Computed values

Formula, Space group, Theory, Remark, Result, experiment
rubidium copper vanadium sulfide Rb₂CuVS₄, Fddd, B3LYP, -, unit-cell parameter a 5.550 Å; lattice parameter b 13.877 Å; lattice parameter c 24.276 Å, "a = 5.448, b = 13.31, c = 23.431 Å (X-ray diffraction, on the paper's own axes)"
indium trifluoride (InF₃), R3̄c, optB88-vdW, -, unit-cell parameter a 5.206 Å; lattice parameter c 14.797 Å, "a = 5.419, c = 14.43 Å (VF3 type)"
skutterudite LaP₁₂Ru₄, -, revPBE, -, unit-cell parameter a 8.137 Å, a = 8.06 Å (powder)
C15 HfZn₂, -, RPBE, -, unit-cell parameter a 7.426 Å, a = 7.32 Å (diffraction)
CeP₂S₇Tl₂, P2₁/c, r2SCAN+D3, D3 may have made this false, unit-cell parameter a 9.304 Å; lattice parameter b 6.726 Å; lattice parameter c 20.468 Å; unit-cell angle β 108.26 deg, -
AlB2-type CrB2, P6/mmm, vdW-DF2, -, unit-cell parameter a 2.972 Å; lattice parameter c 3.150 Å, "a = 2.969, c = 3.066 Å (θ, AlB2 type)"
I₄STl₆, P4/mnc, BEEF-vdW, -, unit-cell parameter a 9.771 Å; lattice parameter c 10.116 Å, "a = 9.176, c = 9.588 Å (293 K, diffraction)"
USi2, I41/amd, AM05, -, unit-cell parameter a 3.838 Å; lattice parameter c 13.943 Å, a = 3.98 Å (X-ray diffraction)
cotunnite-type barium dihydride, -, r2SCANh, -, unit-cell parameter a 6.806 Å; lattice parameter b 4.147 Å; lattice parameter c 7.867 Å, "a = 6.782, b = 4.16, c = 7.843 Å (orthorhombic cotunnite-type, 298 K, Pnma setting, neutron powder diffraction, on the paper's own axes)"
aurous iodide (AuI), P4₂/ncm, BEEF-vdW, it relaxed far from the starting structure, unit-cell parameter a 5.114 Å; lattice parameter c 12.883 Å, "a = 4.35 Å (AuI type, tetragonal)"
L12-ordered Fe₃Pt, -, AM05, -, unit-cell parameter a 3.623 Å, a = 3.76 Å (cP4)
potassium silver indium selenide K₂AgIn₃Se₆, C2/c, HSE06, -, unit-cell parameter a 11.866 Å; lattice parameter b 11.837 Å; lattice parameter c 21.481 Å; unit-cell angle β 98.23 deg, -